Benchmark for rhombohedral K2Sn2O3 (R-3m)

### Volume
| source | value | notes |
|---|---|---|
| HSE06 | 21.6 Å³/atom | calculated |
| MACE-MPA-0+D3(BJ) (machine-learned potential) | 21.88 Å³/atom | calculated |
| r2SCAN | 21.28 Å³/atom | calculated |
| PBE+D3(BJ) | 21.18 Å³/atom | calculated |
| r²SCAN+rVV10 | 20.74 Å³/atom | calculated |
| SevenNet-0+D3(BJ) (machine-learned potential) | 21.05 Å³/atom | calculated |
| rev-vdW-DF2 | 21.36 Å³/atom | calculated |
| LDA | 19.67 Å³/atom | calculated |
| SevenNet-0 (machine-learned potential) | 22.55 Å³/atom | calculated |
| SCAN | 21.09 Å³/atom | calculated |
| MACE-MPA-0 (machine-learned potential) | 22.98 Å³/atom | calculated |
| PBE | 22.46 Å³/atom | calculated |
| PBEsol | 21.08 Å³/atom | calculated |
| measured | 21.28 Å³/atom | diffraction |

### Lattice constant c
| source | value | notes |
|---|---|---|
| PBE | 14.44 Å | calculated |
| PBEsol | 14.08 Å | calculated |
| measured | 14.327 Å | rhombohedral, X-ray diffraction |

### Density
| source | value | notes |
|---|---|---|
| r2SCAN | 4.05 g/cm³ | calculated |
| PBE | 3.841 g/cm³ | calculated |
| rev-vdW-DF2 | 4.04 g/cm³ | calculated |
| r²SCAN+rVV10 | 4.16 g/cm³ | calculated |
| PBEsol | 4.092 g/cm³ | calculated |
| HSE06 | 3.99 g/cm³ | calculated |
| measured | 3.98 g/cm³ | rhombohedral |